{"compound": "orthorhombic HgTlCl3", "space_group": "#62", "system": "structure relaxed with r2SCAN+rVV10", "experiment": "band gap = 2.74 eV (single crystal, 292 K, optical absorption edge)", "method": "QSGW with the vertex", "calculated minimum vertical gap between the valence and conduction bands [eV]": 4.78}
{"compound": "rhombohedral CsGeI3", "system": "structure relaxed with r2SCAN+rVV10", "experiment": "band gap = 1.6 eV", "method": "evGW0", "calculated minimum vertical gap between the valence and conduction bands [eV]": 1.51}